DFT results

revTPSS run on Mg10TlPb (C2) (remark: doubtful: it includes the strain energy of another functional's geometry) finished: ΔHf = 0.0 eV per atom
GFN1-xTB (tight binding) run on ordered MoS0.5Se1.5, sheet, +1.6% uniaxial strain along the shortest lattice vector finished: strain energy = 1.857 meV atom⁻¹, uniaxial membrane stress (negative in compression) = 1.129 N/m
DFT-PBE run on PbFCl (P63/mmc), +1% uniaxial strain along [0001] finished: average ε∞ = 4.511, polarization-averaged long-wavelength refractive index = 2.124, refractive index difference ne − no = 0.005 [lab value: unstrained PbFCl (P4/nmm): refractive index 2.15 (single crystal, at 420 nm)]
revPBE+D3(BJ) run on ordered Ga0.2Al0.8As0.8P0.2 (R3m) (remark: doubtful: it includes the strain energy of another functional's geometry) finished: ΔHf = -0.4 eV per atom
HSE06@PBE run on HfSiO4 (R-3m), biaxial ε∥ = +0.75%, (0001) plane finished: computed smallest valence-to-conduction band gap at the same k-point = 6.341 eV
SevenNet-0+D3(BJ) (machine-learned potential) run on Hf5SiN8 (F-43m) finished: VRH shear modulus G = 93.20 GPa, isotropic Young's modulus in the Voigt–Reuss–Hill (VRH) scheme = 246.2 GPa, elastic modulus C11 = 368.2 GPa, elastic modulus C12 = 159.3 GPa, elastic modulus C44 = 86.37 GPa, Voigt-Reuss-Hill Poisson ratio ν_VRH = 0.321
DFT-PBE run on Mn2FeCo3Ni6 (Pmm2), ε_biax = +1.6% in the (001) plane, all other strains zero finished: average nearest-neighbor distance ⟨dNN⟩ = 2.520 Å, minimum first-shell coordination distance d_min of Mn = 2.518 Å, longest Mn–neighbour distance in the first coordination sphere = 2.566 Å
DFT-PBEsol run on SnPbSi2Ge4 (Fmm2), biaxial ε∥ = -1.5%, (001) plane finished: longest Pb–neighbour distance in the first coordination sphere = 2.656 Å, relative change in the (001) interplanar spacing = 1.302 %
DFT-PBEsol run on TaWNi6 (P-6m2), biaxial ε∥ = -2.4%, (0001) plane finished: DOS within ~0.2 eV of EF = 0.459 states/eV per atom, strain energy = 23.95 meV atom⁻¹, ⟨σ∥⟩ (tension positive) = -14.52 GPa
EAM (force field) run on WMo (Cmmm), -1% biaxial strain in the (001) plane finished: strain energy = 5.180 meV atom⁻¹, ⟨σ∥⟩ (tension positive) = -5.364 GPa
SevenNet-0 (machine-learned potential) run on rock-salt ScSb (Fm-3m) finished: cell volume per atom = 26 Å³/atom [lab value: volume 25.05 Å³/atom (diffraction)]
DFT-PBEsol run on AgNCO (R3m) finished: CBM effective mass = 0.70 m_e